With MS2, we obtain for PbBi (No. 225) an atomic volume of 32.5 Å³/atom.
Calculations on Sc2O3 (C2/m) with CHGNet 0.3.0 (machine-learned potential) yield an atomic volume of 12.4 Å³/atom. Experiment gives Sc2O3 (Ia-3) a volume of 11.92 Å³/atom (diffraction).